Computed values

Compound & Space group & System & Method & Remark & Result & experimental value \\
\hline
HgZnS₂ & R3m & -2.4% equibiaxial strain in (112̄0) & DFT (PBEsol) & - & computed bandgap 0.38 eV & - \\
Fe₆SnAs & P6̄m2 & -2% equibiaxial strain in (0001) & DFT (PBE) & - & unit-cell parameter a 5.239 Å; lattice constant c 4.354 Å; calculated density 8.481 g/cm³; average distance from each atom to its closest neighbor 2.515 Å; minimum first-shell coordination distance d_min of Fe 2.440 Å; maximum first-shell Fe–neighbour separation r_max 2.800 Å & - \\
YSi₂NbO₈ & I4̄ & - & mBJ & doubtful & CBM effective mass 9.11 m_e & - \\
ErBaPI₂ & P6̄m2 & under an applied pressure of 6 GPa & HSE06 hybrid DFT & - & highest spin moment of any atom 2.991 μ_B & - \\
pyrite-type RuS₂ & - & under uniaxial strain of -4.5% in the [111] direction & DFT (PBE) & - & computed minimum direct energy gap 0.848 eV & unstrained RuS2 (Pa-3): smallest direct gap = 1.85 eV \\
Hf4CN3 & Pmmm & +2.4% uniaxial strain along [001], other dimensions held & DFT (PBE) & - & average distance from each atom to its closest neighbor 2.276 Å; minimum first-shell coordination distance d_min of Hf 2.275 Å; maximum first-shell Hf–neighbour separation r_max 2.341 Å & - \\
wurtzite GaAs & P6₃mc & - & DFT-LDA & - & formation energy per atom -0.32 eV atom⁻¹ & GaAs (F-43m): formation enthalpy = -71 kJ/mol (298 K) \\
ZrS2 & Pca21 & +1.5% uniaxial strain along [100], other dimensions held & RPBE & - & CBM effective mass 0.78 m_e & - \\
Ir₂CoAl₃ & C2/m & under uniaxial strain of -1.2% in the [010] direction & DFT (PBEsol) & - & unit-cell parameter a 12.45 Å; unit cell dimension b 4.109 Å; lattice constant c 7.276 Å; calculated density 11.41 g/cm³; average distance from each atom to its closest neighbor 2.513 Å; minimum first-shell coordination distance d_min of Al 2.490 Å & - \\
LiC & Immm & -1.2% equibiaxial strain in (001) & PBE+D3 & - & E_strain 1.425 meV per atom; mean in-plane stress (negative in compression) -1.588 GPa & - \\
HfNi2Si2 & I4/mmm & - & DFT (PBE) & - & ρλ along the c-axis 7.397 10⁻¹⁶ Ω m² & - \\
ScInGa₂O₆ & Cm & +2% equibiaxial strain in (001) & SevenNet-0+D3(BJ) (machine-learned potential) & - & volume per atom 12.5 Å³/atom & - \\
BePbAs₂ & R3m & - & PET-MAD-S 1.6 (machine-learned potential) & - & lowest ω_opt(Γ) (< 0 if imaginary) 49.28 cm⁻¹ & - \\
Mg4ZnCdO6 & Pm & +1% biaxial strain in the (001) plane & MACE-MPA-0 (machine-learned potential) & - & volume per atom 10.6 Å³/atom & - \\
SnHfO₂S & P4/mmm & under an applied pressure of 2 GPa & HSE06@PBE & - & computed minimum direct energy gap 1.208 eV & - \\
TiPt₂S₂Se₄ & - & two-dimensional structure, +2% uniaxial strain along the shortest lattice vector & r2SCAN meta-GGA & - & lateral strain ε_lat (in-plane) -0.488 % & - \\
Fe₂Co₃PtNi₆ & Pm & - & DFT (PBEsol) & - & unit-cell parameter a 4.989 Å; unit cell dimension b 3.513 Å; lattice constant c 7.885 Å; calculated density 10.55 g/cm³; average distance from each atom to its closest neighbor 2.443 Å; lattice angle β of the conventional cell 107.9 ° & - \\
AgCd2FeO4 & P2/m & - & SCAN & - & magnetization M 0.61 Bohr magnetons per atom & - \\
BaZrO₃ & I4/mcm & -1.5% [001] uniaxial strain, lateral dimensions fixed & DFT (PBEsol) & - & CBM effective mass 0.49 m_e & - \\
Hg2ZnTe3 & Imm2 & - & PET-OMAD-S+D3(BJ) (machine-learned potential) & - & bulk modulus B0 48 GPa & - \\
LiMg₆GaO₈ & P4/mmm & - & DFT (PBEsol) & - & computed bandgap 2.38 eV & - \\
antifluorite Mg2Sn & Fm-3m & - & r2SCAN meta-GGA & without LO-TO splitting & maximum zone-center phonon frequency (no LO-TO splitting) 224 cm⁻¹ & highest zone-centre phonon = 221 cm⁻¹ (antifluorite, ceramic, 300 K, Raman spectroscopy) \\
Cd₂GeSiO₆ & R3 & - & MACE-MPA-0 (machine-learned potential) & - & VRH shear modulus G 54.58 GPa; VRH-averaged elastic modulus E 146.2 GPa; C11 304.6 GPa; C12 131.1 GPa; C13 73.32 GPa; C33 231.7 GPa & - \\
ZnNb₂Se₆ & P4₂/mnm & under an applied pressure of 8 GPa & DFT (PBE) & - & volumetric strain -8.888 % & - \\
SnCdO2 & Cm & - & DFT-LDA & - & harmonic mean of the directional hole effective masses 0.301 m_e & - \\
KTaO3 & Pm-3m & - & DFT (PBEsol) & without LO-TO splitting & maximum zone-center phonon frequency (no LO-TO splitting) 533 cm⁻¹ & highest zone-centre phonon = 543 cm⁻¹ (powder, 300 K, infrared reflectivity) \\
AgCuAu₂Sn₂ & Immm & -2% equibiaxial strain in (010) & vdW-DF-cx & doubtful: it relaxed to a cell whose proportions differ from the given one's by over 8% & volume per atom 18.8 Å³/atom & - \\
In4As3P & P-43m & +0.8% biaxial strain in the (001) plane & GFN1-xTB (tight binding) & - & lowest ω_opt(Γ) (< 0 if imaginary) 19.62 cm⁻¹ & - \\
delafossite ScCuO2 & R-3m & - & CHGNet 0.3.0 (machine-learned potential) & - & volume per atom 13.0 Å³/atom & volume = 12.75 Å³/atom (diffraction) \\
ScVBi₂O₆ & C2/c & - & PBE+U & - & magnetization M 0.20 Bohr magnetons per atom & - \\
ScSbSe₃ & Pnma & - & PET-OMat-S+D3(BJ) (machine-learned potential) & - & lowest ω_opt(Γ) (< 0 if imaginary) 35.03 cm⁻¹ & - \\
WReO6 & Cmmm & - & PET-OMAD-S (machine-learned potential) & - & volume per atom 14.8 Å³/atom & - \\